Calculated properties

formula & symmetry & system & experimental value & functional & remark & result \\
\hline
FeCoNiB3 & Cm & - & - & PBEsol & - & density of states N(E) averaged over approximately E_F ± 0.4 eV 0.468 states/eV per atom; spin polarization near E_F -3.05 %; largest single-site spin moment (m_max) 0.627 Bohr magnetons \\
CaAu2In2 & I4/mmm & (100) surface, 6.5 Å film & - & HISS & doubtful: it includes the strain energy of another functional's geometry & E_surf 0.8 J/m2 \\
Mo₃Ta₄W & No. 47 & - & - & LDA & - & density of states N(E) averaged over approximately E_F ± 0.4 eV 0.772 states/eV per atom \\
AlTe₄Zn₂ & No. 111 & substitutional tin on the aluminum site (Sn_Al), site fraction 1/4 & - & PBEsol & - & density of states N(E) averaged over approximately E_F ± 0.4 eV 0.500 states/eV per atom \\
CoNi₂Pd (112̄0) surface & No. 187 & 6.4 Å slab & - & PBEsol & - & E_surf 2.3 J/m2 \\
NbW₄ (100) surface & No. 12 & 13.0 Å slab & - & r2SCAN & - & computed E_gap 0.0 eV \\
KNO2 & P21/c & - & a = 4.401, b = 9.597, c = 6.982 Å (neutron powder diffraction, on the paper's own axes); KNO2 (phase not stated): density = 1.915 g/cm³ (specific gravity) & HSE06 & - & length of lattice vector a 4.583 angstrom; lattice parameter b 9.563 angstrom; unit cell dimension c 7.303 angstrom; crystallographic density D_x 1.888 g/cm^3; average nearest-neighbor distance ⟨d_NN⟩ 1.631 angstrom; β angle of the conventional unit cell 110.7 ° \\
KGeF3 & P21/m & - & - & sX-LDA & - & computed E_g^dir 4.878 eV \\